GeF₂ (P4₂/mnm) | HSE06@PBE | calculated smallest direct gap: 4.210 eV
Zn₃Mg₄O₇ (R-3m), R-3m ordered phase, 43% dissimilar pairs | DFT (PBE) | energy of formation: -2.12 eV per atom
Zr₂CaBaO₆ (I-42m) | DFT (PBEsol) | calculated smallest direct gap: 3.608 eV
chalcopyrite SnZnSb₂, under uniaxial strain of +1.6% in the [001] direction, other dimensions fixed | DFT (PBEsol) | energy relative to the unstrained cell: 1.600 meV/atom | uniaxial stress, positive in tension: 1.097 GPa
Ga (I-43d), -0.8% uniaxial strain along [111] | DFT (PBEsol) | volume: 17.8 Å³ per atom [lab value: unstrained Ga (Cmcm): volume 18.63 Å³/atom (220 K, diffraction)]
cubic TiSrO₃ | DFT (PBEsol) | volume: 11.9 Å³ per atom [lab value: volume 11.85 Å³/atom (diffraction)]
AgCuBrI (R3m) | MACE-MPA-0 (machine-learned potential) | elastic constant C44: 6.69 GPa | Poisson's ratio (Hill average): 0.389 | longitudinal speed of sound in a polycrystal: 2.907 km/s | transverse speed of sound in a polycrystal: 1.237 km/s | elastic Debye temperature: 134.6 K
NbCrCSi (R3m) | DFT (r2SCAN) | net moment: 0.50 μB per atom
Fe₄Ba₂P₃Br₃ (Amm2), -3% uniaxial strain parallel to [100] | DFT (PBEsol) (remark: doubtful) | energy relative to the unstrained cell: 3.347 meV/atom
Ti₂Na₂Sb₂O (I4/mmm), ε_biax = -1.2% in the (001) plane | DFT (PBEsol) | net moment: 0.00 μB per atom
PtSnS₂Se₂ (P3m1) | DFT (PBE) | calculated band gap: 0.21 eV
V₄ZrN₅ (Immm), +2.4% uniaxial strain parallel to [100] | DFT (PBEsol) | density of states within about 0.2 eV of the Fermi level: 0.725 states/eV per atom | uniaxial stress, positive in tension: 7.992 GPa
LaIn2 (Imma) | DFT (r2SCAN) | density of states within about 0.2 eV of the Fermi level: 0.709 states/eV per atom
GaN, sheet | PBE0@PBE | electron affinity: 2.25 eV
NbTaLi₂O₆ (R-3), ε_biax = -1.5% in the (0001) plane | MACE-MPA-0 (machine-learned potential) | energy relative to the unstrained cell: 3.988 meV/atom | mean in-plane stress, positive in tension: -3.920 GPa
ZrHf (P-6m2), ε_biax = +1% in the (0001) plane | DFT (PBEsol) (remark: without LO-TO splitting) | top optical phonon: 135 cm⁻¹
PbSbAsO₆ (P312), ε_biax = +2% in the (0001) plane | DFT (PBE) | strain normal to the (0001) plane: -1.849 %
Ti₇HfSi₇Ge (Pm) | DFT (PBE) (remark: doubtful: it includes the strain energy of another functional's geometry) | energy of formation: -0.75 eV per atom
RbGdNb2O7 (P4/mmm) | PBE+U | volume: 15.7 Å³ per atom
Sn₂Au₃Ni₃ (R-3m), ε_biax = +3% in the (10-10) plane | DFT (r2SCAN) | volume: 16.6 Å³ per atom
ZrTiNbN3 (I4mm) | PET-OMat-S (machine-learned potential) | shear modulus (Hill average): 111.9 GPa | Young's modulus (Hill average): 291.7 GPa | elastic constant C11: 438.7 GPa | elastic constant C12: 222.2 GPa | elastic constant C13: 124.5 GPa | elastic constant C33: 417.9 GPa
SnMgO₃ (R-3), R-3 ordered phase, 38% dissimilar pairs | DFT (r2SCAN) (remark: doubtful: it includes the strain energy of another functional's geometry) | energy of formation: -2.32 eV per atom
anhydrite (CaSO4) (Cmcm), +1.6% uniaxial strain along [100], other dimensions held | HSE06@PBE | calculated band gap: 8.06 eV
Ga₂Cu₉Au (P3m1) | DFT (PBE) | volume: 13.5 Å³ per atom
BaHfSe2 (R3m) | MACE-MPA-0 (machine-learned potential) | elastic constant C44: 6.81 GPa | Poisson's ratio (Hill average): 0.462
GeSe, sheet | PET-OMat-S (machine-learned potential) (remark: without LO-TO splitting) | top optical phonon: 232 cm⁻¹
monoclinic AlNbO4 (C2/m), +3% biaxial strain in the (100) plane | DFT (PBE) | energy relative to the unstrained cell: 19.18 meV/atom | mean in-plane stress, positive in tension: 8.237 GPa
B2 TiRu (Pm-3m) | DFT (r2SCAN) | density of states within about 0.2 eV of the Fermi level: 0.240 states/eV per atom | mean Fermi velocity: 6.701 10⁵ m/s
Re₂SSe₃, two-dimensional crystal | DFT (LDA) | density of states within about 0.2 eV of the Fermi level: 0.234 states/eV per atom
TiSi2-type Al₂Ru | rev-vdW-DF2 (remark: doubtful: it includes the strain energy of another functional's geometry) | energy of formation: -0.68 eV per atom
TaReAs₃ (Cm) | SevenNet-l3i5 (machine-learned potential) | energy of formation: -0.28 eV per atom
Mo₂W₂SSe₇ (P3m1) | PBE0@PBE | calculated smallest direct gap: 2.141 eV